Task: estimate the rigid-ion Morse (force field) result for CaGeO₃ perovskite in Pnma, No. 62.
Answer: volume 10.5 Å³/atom
Experimentally, it has a volume of 10.32 Å³/atom (diffraction).

Q: What does GGA-PBEsol give for CdZnSc₄O₈ in F-43m, No. 216?
A: The static dielectric constant is 16.9.

Task: estimate the HSE result for BaLaCu4 in P6/mmm (on the lattice of BaLaZn4) (remark: without LO-TO splitting).
Answer: highest zone-center phonon 113 cm-1

Q: What does GGA-PBEsol give for LiZr₃ in Cmcm, No. 63?
A: The lowest optical phonon at the zone centre (negative if imaginary) is 46.30 cm⁻¹, the electron-phonon coupling constant λ is 0.851 and the electrons' mean free path at 300 K is 1.704 nm.

Q: What does rVV10 give for Zr₂TiS₂Se₄ in P3m1, No. 156 (remark: doubtful: the gap is so narrow that the bands may be crossed or inverted)?
A: The computed smallest direct gap is 0.130 eV.

Task: estimate the GGA-PBEsol result for BaMoAsO₆ in P312, No. 149 (remark: doubtful).
Answer: elastic constant C44 30.14 GPa, Poisson's ratio (Hill average) 0.322, longitudinal speed of sound in a polycrystal 5.333 km/s, transverse speed of sound in a polycrystal 2.734 km/s and elastic Debye temperature 374.8 K

Q: What does PET-MAD-S 1.6 (machine-learned potential) give for TiSi₃C₄ in Pmm2, No. 25?
A: The formation energy is -0.26 eV/atom.

Task: estimate the r²SCAN result for TiRuPtAl in F-43m, No. 216.
Answer: formation energy -0.94 eV/atom

Task: estimate the rVV10 result for GeP in C2/m, No. 12.
Answer: volume 22.6 Å³/atom

Q: What does HSE give for CaHf2Pt3 in P4/mmm?
A: The computed band gap is 0.00 eV.

Task: estimate the r²SCAN result for InAl₄SbAs₄ in R3m, No. 160 (+0.5% biaxial strain in the (11-20) plane) (remark: without LO-TO splitting).
Answer: highest zone-center phonon 376 cm-1

Task: estimate the r²SCAN result for V₇Mo in I4/mmm, No. 139.
Answer: density 6.948 g/cm³, mean distance to the nearest neighbour 2.570 Å, lattice constant a 4.247 Å, lattice constant c 11.99 Å and mean distance from the Mo site to its 8 nearest neighbours 2.604 Å

Task: estimate the rev-vdW-DF2 result for Cs₂V₂TeSSe₄ in P1, No. 1.
Answer: volume 31.4 Å³/atom

Task: estimate the LDA result for BaWO₄ in P2₁/m, No. 11.
Answer: formation energy -2.89 eV/atom
Experimentally, BaWO4 (tetragonal, I41/a) has a formation enthalpy of -1634 kJ/mol.

Task: estimate the HSE result for AgInTe₂O₈ in C2/m, No. 12.
Answer: computed band gap 1.95 eV

Task: estimate the HSE result for B7N4As3 in I-4m2 (on the lattice of B7N4P3).
Answer: computed smallest direct gap 0.513 eV

Q: What does GGA-PBEsol give for Au₃NbSe₂Te₂ in Cmm2, No. 35?
A: The hole mass (harmonic mean over directions) is 0.293 m_e, the shear modulus (Hill average) is 18.56 GPa, the Young's modulus (Hill average) is 47.20 GPa, the Poisson's ratio (Hill average) is 0.272 and the longitudinal speed of sound in a polycrystal is 2.708 km/s.

Task: estimate the PET-OMAD-S (machine-learned potential) result for ZrPdSi in Pnma, No. 62.
Answer: shear modulus (Hill average) 86.40 GPa, Young's modulus (Hill average) 218.8 GPa, Poisson's ratio (Hill average) 0.266, longitudinal speed of sound in a polycrystal 5.903 km/s, transverse speed of sound in a polycrystal 3.333 km/s and elastic Debye temperature 437.4 K

Task: estimate the LDA result for HfCuSn in P6₃mc, No. 186 (-2% uniaxial strain along [1-100]).
Answer: density of states within about 0.2 eV of the Fermi level 0.407 states/eV per atom

Task: estimate the GGA-PBEsol result for InAl₂GaBAs₅ in Cm, No. 8.
Answer: formation energy -0.18 eV/atom

Task: estimate the GGA-PBEsol result for MnFeIrSn in Pmmm, No. 47.
Answer: volume 14.4 Å³/atom

Q: What does HSE give for Cu₂CdGeSTe₃ in Cm, No. 8?
A: The formation energy is -0.34 eV/atom.

Q: What does PET-OMat-S (machine-learned potential) give for BeCu₂SiTe₄ in I-4, No. 82?
A: The formation energy is -0.16 eV/atom.

Q: What does r²SCAN give for MgHg3Se2Te2 in Cmm2?
A: The formation energy is -0.46 eV/atom.

Q: What does AM05 give for MgSc₃Cu₂ in P4/mmm, No. 123?
A: The volume is 18.8 Å³/atom.

Q: What does r²SCAN give for 4H-Ag in P63/mmc (+1% biaxial strain in the (0001) plane) (remark: doubtful)?
A: The energy relative to the unstrained cell is 1.776 meV/atom.

Q: What does r²SCAN give for Ca₂Mg₃Cu in R-3m, No. 166?
A: The density of states within about 0.2 eV of the Fermi level is 0.650 states/eV per atom, the Drude plasma energy (mean over directions) is 5.374 eV, the Drude plasma energy (in the basal plane) is 5.413 eV, the Drude plasma energy (along c) is 5.297 eV, the resistivity times mean free path, ρλ (mean over directions) is 13.44 10⁻¹⁶ Ω m² and the resistivity times mean free path, ρλ (in the basal plane) is 13.07 10⁻¹⁶ Ω m².

Q: What does GGA-PBEsol give for Zr3Cu in P4/mmm?
A: The density is 7.172 g/cm³, the mean distance to the nearest neighbour is 2.898 Å, the lattice constant a is 3.157 Å, the lattice constant c is 7.834 Å and the mean distance from the Cu site to its 12 nearest neighbours is 2.933 Å.

Task: estimate the SevenNet-0 (machine-learned potential) result for Pb₂InO₃F in P4/nmm, No. 129 (remark: without LO-TO splitting).
Answer: highest zone-center phonon 589 cm-1

Q: What does PBEsol+DMFT give for Si2MoVN4 in P3m1?
A: The largest lasting moment of a d shell in the paramagnet is 0.412 μB, the largest instantaneous moment of a d shell is 1.820 μB and the mass enhancement of the quasiparticles is 1.447.

Q: What does r²SCAN give for Ti₄Cu₃Hg in I4/mmm, No. 139?
A: The lattice constant a is 5.501 Å, the lattice constant c is 7.995 Å, the density is 7.999 g/cm³ and the mean distance to the nearest neighbour is 2.751 Å.

Task: estimate the rVV10 result for HgB₂Si₈N₈ in P-3m1, No. 164.
Answer: computed band gap 0.00 eV